Within r2SCAN meta-GGA, MnPd5 (Amm2) (-1.5% uniaxial strain along [100]) (remark: doubtful: the result may have an error that comes from the set-up or the analysis) is found to have a largest spin moment on one atom of 4.301 μB.
double perovskite Ba2MnWO6 (Fm-3m) was studied in r2SCAN meta-GGA (remark: not the ground state), where its largest spin moment on one atom equals 4.493 μB. In experiments on it, the ordered moment is 4.5 μB (for Mn, give or take 0.1, at 2 K, by neutron diffraction, on a powder).
FeSbO₄ (I4₁md) (+2.4% biaxial strain parallel to (001)) was studied in AM05+U, where its largest spin moment on one atom equals 4.250 μB.
RuSrBa₂S₆ (I4/m) was studied in mBEEF, where its largest spin moment on one atom equals 0.000 μB.
MoCdF₆ (R-3) was studied in r2SCANh, where its largest spin moment on one atom equals 1.288 μB.
FeSr₂O₃H (Immm) was studied in HSE12s, where its largest spin moment on one atom equals 4.100 μB.
Within vdW-DF2, UO₂Br (Cmcm) (+1.6% [100] uniaxial strain) is found to have a largest spin moment on one atom of 1.075 μB, an energy relative to the unstrained cell of 5.146 meV/atom and a uniaxial stress, positive in tension of 4.626 GPa.
Within r2SCAN meta-GGA, PtCrF₆ (P-1) (in the ferromagnetic phase) is found to have a largest spin moment on one atom of 2.730 μB.
IrBaK₂O₄ (I-4m2) was studied in DFT-LDA, where its largest spin moment on one atom equals 1.502 μB.
Within DFT (PBEsol), PtPdMnO₆ (P-31c) (AFM, alternating (0001) planes) is found to have a largest spin moment on one atom of 2.719 μB.
MnCa₅Se₆ (C2/m) was studied in DFT (PBEsol), where its largest spin moment on one atom equals 4.230 μB.
Within DFT (PBEsol), TlFeO₃ (R-3) (remark: doubtful: it relaxed to a cell whose proportions differ from the given one's by over 8%) is found to have a largest spin moment on one atom of 1.916 μB.